First-principles data

| crystal | symmetry | case | method | result | experimental value |
|---|---|---|---|---|---|
| MgZn3O4 | P3m1, No. 156 | -0.8% (0001) biaxial strain | HSE06@PBE | calculated energy gap 2.99 eV | MgZn3O4 (alloy, P63mc): band gap = 3.83 eV (film, optical absorption) |
| LiBiMnO4 | Imma, No. 74 | - | PBE+U | maximum local spin moment 3.870 μB | - |
| CaHf2O5 | Cmcm, No. 63 | +1.5% (001) biaxial strain | HSE06@PBE | calculated minimum direct band gap 6.327 eV | - |
| rock-salt MgO | - | - | SevenNet-0 (machine-learned potential) | V/N 9.6 Å3/atom | volume = 9.44 Å³/atom (diffraction) |